crystal, symmetry, case, functional, remark, result, observed
BiCoCu, "F-43m, cubic", -, WC, -, total magnetic moment per atom 0.40 μB per atom, -
Pb3Te4, "C2/m, monoclinic", -, r²SCAN, -, volume per atom 36.5 Å3/atom, -
Cd3Zn2S3Te2, I-4m2, -, PBEsol, -, Debye temperature from elastic wave velocities 217.8 K, -
Pt2Se6Ti, "C2/m, monoclinic", lattice parameters set to SnPt2Se6 values, r²SCAN+D3(BJ), -, calculated band gap 0.26 eV, -
AgBi2LiSe4, "P2/m, monoclinic", -, PBEsol, doubtful: the gap is so narrow that the bands may be inverted, hole effective mass mh* harmonically averaged over directions 0.331 m₀, -
GdInNi4, "F-43m, cubic", -, HSE06, doubtful, total magnetic moment per atom 0.89 μB per atom, "saturation moment per atom = 1.15 μB (powder, 2 K, SQUID magnetometry)"
ordered LaP0.2Sb0.8, "I4/mmm, tetragonal", "+3.6% (001) biaxial strain, out-of-plane dimension fixed", r²SCAN, -, mean distance to the closest neighbouring atom 3.174 Å; minimum first-shell coordination distance d_min of P 3.024 Å; d_max from P to its first coordination shell 3.356 Å, -
S8W3Zr, "P-6m2, hexagonal", -, r²SCAN+D3(BJ), -, ΔHf -1.07 eV atom⁻¹, -
ordered Sn0.5Si0.5O2, "Cc, monoclinic", -, PBEsol, -, average electron effective mass 0.54 m₀, -
Cs2KCrF6, Fm-3m, -, LDA, -, total magnetic moment per atom 0.30 μB per atom, -
CdPb4S4Se, "R3m, rhombohedral", -, mTASK, -, hole effective mass mh* harmonically averaged over directions 0.266 m₀, -
AgAuNa2Te2, "P-6m2, hexagonal", -, LDA, -, ΔHf -0.48 eV atom⁻¹, -
Ag8Pb, "I4/mmm, tetragonal", -, r²SCAN, -, arithmetic mean of the Voigt and Reuss shear moduli 23.11 GPa; E_Hill 63.82 GPa; C11 122.9 GPa; C12 62.33 GPa; C13 80.34 GPa; C33 110.2 GPa, -
wurtzite mercuric sulfide, -, -, r²SCAN, doubtful: it includes the strain energy of another functional's geometry, ΔHf -0.25 eV atom⁻¹, "HgS (phase not stated): formation enthalpy = -58.16 kJ/mol, or -0.3014 eV/atom (298 K)"
InLaPd2, "R-3m, rhombohedral", -, HSE06, -, calculated band gap 0.00 eV, -
As8InPbSi2Zn4, "Amm2, orthorhombic", [010] axis strained uniaxially by -1%, SevenNet-l3i5 (machine-learned potential), -, ΔE vs. the undeformed cell 0.429 meV per atom; uniaxial stress (tension positive) -0.559 GPa, -
B1 cadmium(II) oxide, -, "+2% (001) biaxial strain, out-of-plane dimension fixed", LDA, -, electronic density of states near the Fermi level (within about 0.2 eV) 0.240 states/eV per atom; average band velocity magnitude at EF 2.245 10⁵ m/s, -
WTiSn2Se8, C2/m, -1% biaxial strain in the (001) plane, PBEsol, "doubtful: the average over energy may be far from the value at the Fermi level itself, and can even change the other way", electronic density of states near the Fermi level (within about 0.4 eV) 0.466 states/eV per atom, -
ordered SrSi0.5Ge0.5H6, "R-3m, rhombohedral", -, r²SCAN, -, volume per atom 10.0 Å3/atom, -
AuGaZr, "P-6m2, hexagonal", -, AM05, doubtful: it relaxed to a cell whose proportions differ from the given one's by over 8%, calculated band gap 0.00 eV, -
BiInS3Sb2Te3, "Pm, monoclinic", -, r²SCAN+D3(BJ), -, 589 nm reflectivity 53.84 %; n(589 nm) 5.049; k (589 nm) 2.676; n(193 nm) 1.180; k (193 nm) 1.499, -
NbNiRu2, "P4/mmm, tetragonal", -, LDA, doubtful: it includes the strain energy of another functional's geometry, ΔHf -0.17 eV atom⁻¹, -
HfZn3Ga3, R-3m, -1.5% biaxial strain in the (0001) plane, v2-sregTM, -, calculated band gap 0.00 eV, -
Co3GeNi2, "P-3m1, trigonal", -, WC, -, total magnetic moment per atom 0.68 μB per atom, -